First-principles data

1. orthorhombic Zr3Co3Zn2Hg (Amm2): PBEsol formation energy -0.30 eV per atom
2. rhombohedral Cd2In2O5 (R3m): r2SCAN formation energy -1.50 eV per atom
3. trigonal KIrS2 (P-3m1): optB88-vdW (remark: doubtful: it includes the strain energy of another functional's geometry) formation energy -0.89 eV per atom
4. Mg2Cd3Te5 (R3m): PET-OMAD-S (machine-learned potential) formation energy -0.56 eV per atom
5. monoclinic SrMg5S6 (C2/m): HSE06 formation energy -1.63 eV per atom
6. Ba2RuO2Se2 (C2/m): r2SCAN formation energy -1.90 eV per atom
7. tetragonal Mg4Pd5Bi (P4/mmm): TM (remark: doubtful: it includes the strain energy of another functional's geometry) formation energy -0.56 eV per atom
8. HP3-silicon disulfide: PBEsol formation energy -0.67 eV per atom; vs experiment: SiS2 (Ibam): formation enthalpy = -250 kJ/mol (298 K, thermochemical tables)
9. monoclinic CaTl2I4 (C2/m): TM (remark: doubtful: it includes the strain energy of another functional's geometry) formation energy -1.22 eV per atom
10. orthorhombic Ta2WMo2 (Fmm2): HSE06 (remark: doubtful: it includes the strain energy of another functional's geometry) formation energy -0.09 eV per atom
11. Ag3SnSb (P21/m): PBEsol formation energy 0.04 eV per atom
12. tetragonal CdZn4Se4Te (I-4m2): PBEsol+D3(BJ) (remark: doubtful: it includes the strain energy of another functional's geometry) formation energy -0.42 eV per atom
13. orthorhombic Cs3RbBr4F4 (Amm2): SevenNet-l3i5 (machine-learned potential) formation energy -1.89 eV per atom
14. Zr3Pt3ZnGa2 (Amm2): r2SCAN formation energy -1.03 eV per atom
15. monoclinic Ag2AlGaSe4 (Pc): PBEsol formation energy -0.49 eV per atom
16. NaBeSb (P63/mmc): r²SCAN+D4 (remark: doubtful: it includes the strain energy of another functional's geometry) formation energy -0.29 eV per atom
17. Mg4BiSbP2O12 (Amm2): r2SCAN formation energy -2.56 eV per atom
18. Mo2SSe2Te (P-6m2): r²SCAN+rVV10 (remark: doubtful: it includes the strain energy of another functional's geometry) formation energy -0.67 eV per atom
19. CaTaN2 (R-3m): LDA (remark: doubtful: it includes the strain energy of another functional's geometry) formation energy -1.90 eV per atom; vs experiment: formation enthalpy = -643.7 kJ/mol (powder, high-temperature oxide melt drop solution calorimetry)
20. orthorhombic TiIr2 (Cmmm): r²SCAN+rVV10 (remark: doubtful: it includes the strain energy of another functional's geometry) formation energy -0.86 eV per atom
21. monoclinic AsP5 (Cm): PET-MAD-S 1.6+D3(BJ) (machine-learned potential) formation energy 0.04 eV per atom
22. monoclinic Ta2W5 (C2/m): PET-OMAD-S (machine-learned potential) formation energy -0.07 eV per atom
23. Ca2Cu2Sn (C2/c): MACE-MPA-0 (machine-learned potential) formation energy -0.38 eV per atom
24. Ni7In3 (C2/m): r2SCAN formation energy -0.04 eV per atom